1. Cs4Sr4P2BiAs [I4mm, no. 107]: r²SCAN atomic volume 42.6 A^3/atom
2. Sr2Ga2Al [Immm]: GGA-PBEsol atomic volume 26.9 A^3/atom
3. BaPdAlSi2 [I4mm]: r²SCAN atomic volume 20.8 A^3/atom
4. InF [P4/nmm, no. 129]: DFT-LDA atomic volume 17.3 A^3/atom
5. NiTaSb [P6_3/mmc, no. 194]: r²SCAN atomic volume 16.2 A^3/atom
6. Cs3AuCl2 [I4/mmm]: mBEEF atomic volume 46.6 A^3/atom
7. BaSiF6 [Fm-3m, no. 225]: PET-MAD-S 1.6 (machine-learned potential) atomic volume 19.7 A^3/atom [lab value: BaSiF6 (R-3m): volume 13.08 Å³/atom (diffraction)]
8. HgCd2Se2Te [Cm, no. 8]: HSE atomic volume 31.1 A^3/atom